Computed values

According to r²SCAN+D4, molybdenum tribromide (MoBr₃) (space group Pmmn, No. 59) has an atomic volume of 29.5 A^3/atom. Measurements on it find a volume of 28.70 Å³/atom (298 K, diffraction).

At the r²SCAN level, LaSeS (space group P2₁/c, No. 14) shows an atomic volume of 25.1 A^3/atom.

At the r²SCAN level, LaSeBr (space group R3̄m, No. 166) shows an optical dielectric constant calculated with r2SCAN of 5.35.

According to G₀W₀@r²SCAN, KSb₂ (space group C2/m, No. 12) (start: r²SCAN) has a minimum direct band gap Eg (G0W0 on r2SCAN) of 1.11 eV and an offset of the smallest direct gap above the band gap in G0W0 starting from r2SCAN of 0.33 eV.

At the GGA-PBE level, SmPt₂Si₂ (space group I4/mmm, No. 139) shows a ρ of 11.18 g/cc, an energy above the convex hull of competing phases of 73 meV per atom and a density of states at the Fermi level of 0.56 per eV per atom.

At the r²SCAN level, BaAl2Si2 (space group Pnma) shows a ρ of 3.51 g/cc, an energy above the convex hull of competing phases of -88 meV per atom, a cohesive energy (E_coh) of 4.08 eV per atom and a density of states at the Fermi level of 0.07 per eV per atom.

At the GGA-PBE level, LaAuGe (space group P6₃/mmc, No. 194) shows a ρ of 9.31 g/cc, a cohesive energy (E_coh) of 4.55 eV per atom and a density of states at the Fermi level of 0.30 per eV per atom.

According to HSE, RbKPtC₂ (space group P3̄m1, No. 164) has a theoretical direct band gap of 1.74 eV.